{"formula": "WMoS2Se2", "sg": "Pm", "case": "ε_biax = +1.5% in the (001) plane", "expt.": "WMoS2Se2 (alloy, P63/mmc): optical gap 1.74 eV (nanostructure, UV-Vis absorbance)", "xc": "GFN1-xTB (tight binding)", "remark": "doubtful: it relaxed to a cell whose proportions differ from the given one's by over 8%", "theoretical minimum direct band gap [eV]": 1.503}
{"formula": "orthorhombic ZnSiN2", "sg": "Pna2_1", "xc": "rev-vdW-DF2", "theoretical minimum direct band gap [eV]": 3.469}